DFT results

PBEsol run on rhombohedral Ag2GeCdCl6 [R3] finished: Debye temperature from elastic wave velocities = 171.5 K
revTPSS run on tetragonal TiTa2W [P4/mmm] finished: volume per atom = 17 Å^3/atom
PBEsol run on BaSr3SbBr5 [Imm2], -1.6% biaxial strain in the (010) plane (remark: without LO-TO splitting) finished: top zone-centre optical mode = 160 cm⁻¹
r2SCAN run on trigonal Y3PSe2 [P-3m1], on the lattice of Y3PS2 finished: ρ_ab (phonon-limited, 300 K) = 18.16 micro-ohm cm, 300 K lattice-scattering resistivity along c = 16.60 micro-ohm cm, λ = 0.393, conduction-electron mean free path at 300 K = 7.757 nm
r2SCAN run on orthorhombic InGa2Sb2As [Imm2] (remark: doubtful: the gap is so narrow that the bands may be inverted) finished: electron effective mass = 0.02 m0
PBEsol run on orthorhombic ordered Sn0.25Si0.75 [Pmmn] finished: lowest Γ-point phonon frequency excluding acoustic modes (imaginary reported as negative) = 67.80 cm⁻¹
WC run on trigonal SrHgAsH [P3m1] finished: electron effective mass = 0.51 m0
LDA run on HgC2N2S2 [P-1], on the lattice of MnC2N2S2 finished: computed bandgap = 2.2 eV
r2SCAN+rVV10 run on TaAg [P4/mmm] finished: formation energy per atom = 0.4 eV per atom
HSE06 run on monoclinic CoAlSi [P2_1/m] finished: volume per atom = 13 Å^3/atom
PBEsol run on tetragonal ScPtCo2 [P4/mmm], at 10 GPa (remark: doubtful: it relaxed to a cell whose proportions differ from the given one's by over 8%) finished: volume per atom = 13 Å^3/atom
r2SCAN run on tetragonal Ca2SiTe4 [I-42m] finished: lowest Γ-point phonon frequency excluding acoustic modes (imaginary reported as negative) = 20.27 cm⁻¹, mean clamped-ion dielectric constant = 4.659, isotropically averaged refractive index n(λ → ∞) = 2.158
PET-MAD-S 1.6 (machine-learned potential) run on tetragonal Nb4TaMo3 [P4/mmm] finished: compression modulus = 143 GPa
PBEsol run on Sn6SiC [P3m1] finished: volume per atom = 28 Å^3/atom
vdW-DF3-opt2 run on trigonal CsSrInI6 [P312] (remark: doubtful: it relaxed to a cell whose proportions differ from the given one's by over 8%) finished: hole conductivity effective mass (directional harmonic mean) = 5.084 m0
HSE06 run on cubic Na2LiMoF6 [Fm-3m] finished: formation energy per atom = -2.7 eV per atom
r2SCAN run on LuIr4Au [F-43m] (remark: without LO-TO splitting) finished: top zone-centre optical mode = 254 cm⁻¹
r2SCAN run on rhombohedral Ag3AuSe2 [R32], -1% uniaxial strain along [11-20] finished: a = 7.399 Å, lattice constant c = 8.523 Å, calculated density = 8.439 g/cm3, average nearest-neighbor distance = 2.640 Å, min. Au–1NN distance = 2.477 Å, maximum first-shell Au–neighbour separation r_max = 2.477 Å [observed: unstrained Ag3AuSe2 (fischesserite, I4132): density 9.05 g/cm³ (calculated from X-ray cell)]
r2SCAN+rVV10 run on monoclinic NbPt2S6 [C2/m] finished: calculated density = 6.205 g/cm3, average nearest-neighbor distance = 2.401 Å, a = 11.66 Å, b = 3.510 Å, lattice constant c = 9.845 Å, conventional unit-cell parameter β = 116.2 deg
WC run on orthorhombic ordered Hf0.75Zr0.25N [Pmm2], on the lattice of Hf3TiN4 finished: density of electronic states g(E) within roughly 0.2 eV on either side of the Fermi level = 0.256 states/eV per atom
PBEsol+SOC run on tetragonal TiAg2 [P4/nmm] (remark: doubtful) finished: density of electronic states g(E) within roughly 0.2 eV on either side of the Fermi level = 0.494 states/eV per atom
r2SCAN run on tetragonal Hg3SeTe2 [I-4m2], -2.25% uniaxial strain along [100], other dimensions held (remark: without LO-TO splitting) finished: top zone-centre optical mode = 152 cm⁻¹
PBEsol run on tetragonal NbNiSi [I4/mmm] finished: in-plane ρ_0 × λ (⊥ c) = 18.28 10⁻¹⁶ Ω m², c-axis resistivity scaling figure of merit (ρ_0λ) = 10.98 10⁻¹⁶ Ω m², ν_H = 0.261, isotropic aggregate V_P = 7.171 km/s, isotropic aggregate V_S = 4.077 km/s, Debye temperature from elastic wave velocities = 569.4 K
r2SCAN+SOC run on monoclinic ordered Cs1.5Rb0.5AuP [Pm], +1.5% biaxial strain in the (001) plane finished: energy difference ΔE with respect to the unstrained lattice = 0.726 meV/atom, mean in-plane stress (negative in compression) = 0.220 GPa
r2SCAN run on RbGaGeBr2Cl4 [C2] finished: computed bandgap = 2.9 eV
r2SCAN run on La3CoSn [Pm-3m], +1.6% biaxial strain in the (111) plane, other dimensions held finished: density of electronic states g(E) within roughly 0.2 eV on either side of the Fermi level = 0.689 states/eV per atom, energy difference ΔE with respect to the unstrained lattice = 5.861 meV/atom, mean in-plane stress (negative in compression) = 1.911 GPa
PBEsol run on monoclinic In2GaP2Sb [Cm] finished: Debye temperature from elastic wave velocities = 276.1 K
SevenNet-0 (machine-learned potential) run on orthorhombic MgY2O4 [Cmce] (remark: without LO-TO splitting) finished: top zone-centre optical mode = 644 cm⁻¹
BLYP run on MgNiO2 [P4/mmm] finished: computed bandgap = 0.0 eV
PBEsol run on orthorhombic ordered HgSe0.5Te0.5 [Pmmn], on the lattice of Sn2SeTe finished: average nearest-neighbor distance = 2.957 Å, avg. NN distance at the Hg site (6 neighbors) = 3.059 Å
r2SCAN run on YPtAs [P-6m2] finished: calculated density = 9.781 g/cm3, average nearest-neighbor distance = 2.682 Å, a = 4.255 Å, lattice constant c = 3.887 Å, avg. NN distance at the Y site (12 neighbors) = 3.132 Å
PBEsol run on rock-salt HfN [Fm-3m] finished: compression modulus = 294 GPa [observed: bulk modulus 260 GPa]